Calculated properties

With DFT-PBEsol, we obtain for LiRu₇Rh₄ (space group P3m1) a formation energy of 0.0 eV/atom.
Calculations on SrGa₂Si₂As₂ (space group R3̄m) with r2SCAN+rVV10 yield a density of 4.50 g/cm³, an energy above competing phases of 26 meV/atom and a cohesive energy of 3.93 eV/atom.
With HSE06, on the structure from r2SCAN+U, we obtain for Cr₄Ti₅GeO₁₈ (space group P1̄) an electronic permittivity of 5.30.
Calculations on Ag₂ZnSnO₄ (space group P2/c) with DFT-HSE06 yield a calculated band gap of 1.7 eV.
With r2SCAN+U, we obtain for CuBe4O5 (space group P-4m2) a net magnetic moment of 0.0 μB/atom.
With DFT-PBEsol, we obtain for a (112) slab of YNiZnSi₂ (space group I4̄m2) (spin polarization neglected) a surface energy of 1.5 J/m2.
With DFT-HSE06, we obtain for tetragonal SiS₂ a volume of 23 Å³/atom. In experiments on it, the volume is 21.34 Å³/atom (diffraction).
With DFT-r2SCAN, we obtain for Ag₃Zn₂Ga (space group P3̄m1) a formation energy of 0.0 eV/atom.